Computed values

Formula, Space group, System, Method, Volume [A^3/atom], lab value
Ba3BiAs4, No. 71, +0.75% uniaxial strain along [001], HSE06, 34, -
15R-ZnS, -, -, r2SCAN, 20, "volume = 19.85 Å³/atom (15-layer polytype, diffraction)"
TiNi2In, No. 123, -, LDA, 14, -
Co6NiPd, No. 6, Pm order with 67% unlike pairs, PBEsol, 11, -